{"formula": "monoclinic ordered InSb₀.₂₅As₀.₇₅", "sg": "P2₁/m, monoclinic", "xc": "r²SCAN+rVV10", "calculated least direct gap [eV]": 0.42}
{"formula": "triclinic WNH₃O₃", "sg": "P1, triclinic", "xc": "r²SCAN+rVV10", "density [g/cm³]": 5.48, "cohesive energy [eV/atom]": 4.99}
{"formula": "triclinic FeSi₅P₁₂O₄₂", "sg": "P-1, triclinic", "xc": "r2SCAN", "volume [Å³/atom]": 11.6}
{"formula": "orthorhombic W₃ZrSr₂Ba₂O₆N₆", "sg": "Amm2, orthorhombic", "xc": "r²SCAN+rVV10", "shear modulus [GPa]": 85, "Young's modulus [GPa]": 214}
{"formula": "monoclinic NbTiO₄", "sg": "P2₁/c, monoclinic", "xc": "r2SCAN", "largest atomic moment [μB]": 0.36, "magnetisation [T]": 0.17, "size of the spin polarisation at Fermi level [%]": 95, "lead of parallel spins over the best other order [meV per magnetic atom]": 13}
{"formula": "NaLiAl2Te4", "sg": "Pc", "xc": "r2SCAN", "energy of formation [eV/atom]": -0.83}
{"formula": "Ru3Rh", "sg": "P-3m1", "case": "(0001) surface, slab: large", "xc": "r2SCAN", "adsorption energy of F by r2SCAN [eV]": -0.30}
{"formula": "(100) orthorhombic W₃TeS₅ surface", "sg": "Pnma, orthorhombic", "xc": "r2SCAN", "ionization energy [eV]": 5.36}
{"formula": "orthorhombic manganese silicide", "sg": "Pnma, orthorhombic", "xc": "r2SCAN", "shear modulus [GPa]": 89, "Young's modulus [GPa]": 206}
{"formula": "tetragonal Cu₂ZrGe₂", "sg": "I4/mmm, tetragonal", "xc": "r2SCAN", "energy of formation [eV/atom]": -0.32}
{"formula": "hexagonal PtScP", "sg": "P6₃mc, hexagonal", "xc": "r2SCAN", "density [g/cm³]": 8.85, "cohesive energy [eV/atom]": 5.69, "states at Fermi level [per eV per atom]": 0.37}
{"formula": "Ti6Hg2O3", "sg": "P-3m1", "xc": "r²SCAN, for its lowest face", "surface energy [J/m²]": 0.67, "work function [eV]": 4.65}
{"formula": "Li47MoO23N", "sg": "Pm", "xc": "r2SCAN", "bulk modulus [GPa]": 74}
{"formula": "orthorhombic Bi₃Rh", "sg": "Pnma, orthorhombic", "xc": "r2SCAN", "energy of formation [eV/atom]": -0.12}
{"formula": "orthorhombic Zn₂La₂O₅", "sg": "Pnma, orthorhombic", "xc": "HSE06", "calculated least direct gap [eV]": 3.40}
{"formula": "Bi2MgTe4", "sg": "Fd-3m", "xc": "r²SCAN+rVV10", "bulk modulus [GPa]": 42}
{"formula": "orthorhombic magnesium difluoride", "sg": "Pnma, orthorhombic", "xc": "r²SCAN+rVV10", "energy of formation [eV/atom]": -3.78, "experimental value": "MgF2 (P42/mnm): formation enthalpy = -263.5 kcal/mol, or -3.809 eV/atom (single crystal, 298 K)"}
{"formula": "cubic In₂Au", "sg": "Fm-3m, cubic", "xc": "r2SCAN", "volume [Å³/atom]": 23.7, "experimental value": "volume = 22.91 Å³/atom (diffraction)"}
{"formula": "trigonal SnInAsO₆", "sg": "P-31c, trigonal", "xc": "r²SCAN+rVV10", "bulk modulus [GPa]": 185}
{"formula": "orthorhombic Al₂NaCs₂AsSe₃", "sg": "Pnma, orthorhombic", "xc": "r²SCAN+rVV10", "shear modulus [GPa]": 11, "Young's modulus [GPa]": 29}
{"formula": "orthorhombic InRb₂AsTe", "sg": "Pbcm, orthorhombic", "xc": "r²SCAN+rVV10", "net moment [μB/atom]": 0.00}
{"formula": "trigonal SrBa₂Cs₂O₄", "sg": "P3m1, trigonal", "xc": "r²SCAN+rVV10", "energy of formation [eV/atom]": -2.31}
{"formula": "tetragonal CdSiI₂F₄", "sg": "I-4, tetragonal", "xc": "HSE06", "calculated least direct gap [eV]": 3.75, "calculated band gap with spin-orbit coupling [eV]": 3.41}
{"formula": "monoclinic Al₂ZnTe₂Se₂", "sg": "C2, monoclinic", "xc": "r²SCAN+rVV10", "density [g/cm³]": 4.65, "energy above competing phases [meV/atom]": 21, "cohesive energy [eV/atom]": 3.54}